Simulation summary

| compound | symmetry | functional | bulk modulus (Reuss bound) at 300 K calculated with r²SCAN [GPa] | lab value |
|---|---|---|---|---|
| Al<sub>2</sub>WN<sub>4</sub> | I-42d | r²SCAN, Reuss's bound at 300 K | 188.0 | - |
| trirutile Al<sub>2</sub>TeO<sub>6</sub> | - | r²SCAN, Reuss's bound at 300 K | 216.0 | - |
| β-MnS | F-43m | r²SCAN, Reuss's bound at 300 K | 59.1 | MnS (Fm-3m): bulk modulus = 72 GPa |
| γ-magnesium orthogermanate | - | r²SCAN, Reuss's bound at 300 K | 169.7 | bulk modulus = 179 GPa (spinel, single crystal, 298 K, adiabatic) |
| Tm<sub>2</sub>BeB<sub>3</sub>C<sub>2</sub> | Pmc2<sub>1</sub> | r²SCAN, Reuss's bound at 300 K | 162.9 | - |
| AlB2-type ScB2 | P6/mmm | r²SCAN, Reuss's bound at 300 K | 187.7 | bulk modulus = 196 GPa (powder, high-pressure X-ray diffraction) |
| CaPt3O6 | Immm | r²SCAN, Reuss's bound at 300 K | 179.5 | - |
| Hf<sub>8</sub>Ti<sub>3</sub>Ta<sub>5</sub>Al<sub>12</sub> | Cmm2 | r²SCAN, Reuss's bound at 300 K | 136.5 | - |
| Be2GeO4 | P21/c | r²SCAN, Reuss's bound at 300 K | 112.5 | - |
| Cu<sub>3</sub>Ga | P6<sub>3</sub>/mmc | r²SCAN, Reuss's bound at 300 K | 138.1 | - |
| Sc<sub>2</sub>WO<sub>6</sub> | P4<sub>2</sub>/mnm | r²SCAN, Reuss's bound at 300 K | 192.9 | - |
| defect chalcopyrite cadmium aluminum sulfide | - | r²SCAN, Reuss's bound at 300 K | 42.8 | bulk modulus = 44.6 GPa (defect chalcopyrite, second-order Birch-Murnaghan fit, high-pressure X-ray diffraction) |
| Y3RuO6 | R-3 | r²SCAN, Reuss's bound at 300 K | 159.4 | - |
| Ni<sub>2</sub>TeS<sub>3</sub> | R-3m | r²SCAN+rVV10, Reuss's bound at 300 K | 58.6 | - |
| fergusonite terbium orthoniobate | - | r²SCAN, Reuss's bound at 300 K | 131.5 | - |
| RhBO<sub>3</sub> | P6<sub>3</sub>/m | r²SCAN, Reuss's bound at 300 K | 99.7 | - |
| Hf<sub>3</sub>TaNi<sub>2</sub> | Fd-3m | r²SCAN, Reuss's bound at 300 K | 153.2 | - |
| Ru<sub>7</sub>B<sub>3</sub> | P6<sub>3</sub>mc | r²SCAN, Reuss's bound at 300 K | 302.3 | - |
| Nd<sub>2</sub>CoGe<sub>2</sub> | C2/m | r²SCAN, Reuss's bound at 300 K | 66.1 | - |
| trigermanium tetranitride | P-43m | r²SCAN, Reuss's bound at 300 K | 169.7 | Ge3N4 (Fd-3m): bulk modulus = 295 GPa (powder, high-pressure equation of state) |
| Sc<sub>3</sub>Ni<sub>2</sub>Os<sub>4</sub> | Cmcm | r²SCAN, Reuss's bound at 300 K | 202.7 | - |
| AlTiSbO<sub>6</sub> | P4<sub>2</sub>nm | r²SCAN, Reuss's bound at 300 K | 214.6 | - |
| BaYbF<sub>4</sub> | I4<sub>1</sub>/amd | r²SCAN, Reuss's bound at 300 K | 67.3 | - |
| K4ZnSeS2 | P-1 | r²SCAN, Reuss's bound at 300 K | 17.2 | - |